Computed values

Q: What does PET-OMat-S (machine-learned potential) give for TiSiC2 (P63mc) (remark: without LO-TO splitting)?
A: The highest-frequency Γ mode without LO–TO splitting is 766 cm^-1.

Q: What does PBEsol give for Mg7S5Se2 (I-4m2) (remark: without LO-TO splitting)?
A: The highest-frequency Γ mode without LO–TO splitting is 397 cm^-1.

Task: estimate the r2SCAN result for NNb (Fm-3m) (remark: without LO-TO splitting).
Answer: highest-frequency Γ mode without LO–TO splitting 385 cm^-1

Task: estimate the BKS (force field) result for α-quartz O2Si (P3221) (-1% biaxial strain in the (0001) plane) (remark: without LO-TO splitting).
Answer: highest-frequency Γ mode without LO–TO splitting 1229 cm^-1
Experiment gives unstrained O2Si (P3221) a highest zone-centre phonon of 1157 cm⁻¹ (1.5 K, infrared reflectivity fit).